| Formula | Space group | Case | Method | Remark | Result | measured |
|---|---|---|---|---|---|---|
| orthorhombic Hf4N4AtBr3 | Fmm2 | - | vdW-DF2 | - | mean electron mass 0.53 m_e | - |
| cubic Rb4ClBr3 | Pm-3m | - | PBEsol | - | lowest optical phonon at the zone centre (negative if imaginary) 32.18 cm⁻¹ | - |
| monoclinic CaCuF4 | P2_1/c | - | r²SCAN | - | volume 13.6 Å³/atom | CaCuF4 (I4/mcm): volume = 12.43 Å³/atom (diffraction) |
| monoclinic LuAlTa2O8 | P2/m | - | PBEsol | - | bulk modulus 208 GPa | - |
| MgCd5S4Te2 | Cm | - | PBEsol | - | shear modulus (Hill average) 15.27 GPa; Young's modulus (Hill average) 41.71 GPa; Poisson's ratio (Hill average) 0.366; longitudinal speed of sound in a polycrystal 3.828 km/s; transverse speed of sound in a polycrystal 1.762 km/s; elastic Debye temperature 196.3 K | - |
| rhombohedral InAl4PSb4 | R3m | - | HSE06 | - | computed smallest direct gap 0.338 eV; hole mass (harmonic mean over directions) 0.199 m_e | - |
| trigonal AlB5N6 | P3m1 | at 5 GPa | r²SCAN | - | change in volume -1.431 % | - |
| RhSn2 | Fm-3m | - | LDA (VWN) | - | density of states within about 0.2 eV of the Fermi level 0.402 states/eV per atom; mean Fermi velocity 8.197 10⁵ m/s | - |
| fluorite-type CoSi2 | Fm-3m | +2.25% shear strain between [110] and [001] | PBEsol | without LO-TO splitting | top optical phonon 350 cm-1 | - |
| monoclinic Ga2AsSb | Cm | +3% uniaxial strain along [100] | PBEsol | - | energy relative to the unstrained cell 7.318 meV/atom; uniaxial stress, positive in tension 3.053 GPa | - |
| trigonal TiPt2S2Se4 | P3m1 | - | GFN1-xTB (tight binding) | doubtful: it relaxed to a cell whose proportions differ from the given one's by over 8%; without LO-TO splitting | top optical phonon 272 cm-1 | - |
| C5H3ClN2O2 | P1 | - | r²SCAN+D3(BJ) | without LO-TO splitting | top optical phonon 3214 cm-1 | - |